- Cu2SiGeAs2S2 [R3m], superlattice, 1/1 stacking: r2SCAN meta-GGA theoretical density 4.698 g/cm^3, average nearest-neighbor distance 2.249 Å, lattice parameter a 3.807 Å, lattice constant c 37.31 Å, average distance from Ge to its 4 nearest neighbors 2.392 Å, average distance from Si to its 4 nearest neighbors 2.342 Å
- TaCo2 [Cmmm]: DFT (PBEsol) average volume per atom 12 Å3/atom [lab value: TaCo2 (Fd-3m): volume 12.59 Å³/atom (diffraction)]
- FeReAu2Ga4 [Pmm2], superlattice, 1/1 stacking: HSE06 hybrid DFT calculated band-gap energy 0.0 eV
- Na2ZnFeF6 [C2/m], superlattice, 1/1 stacking: DFT (PBEsol) magnetization M 0.4 μ_B/atom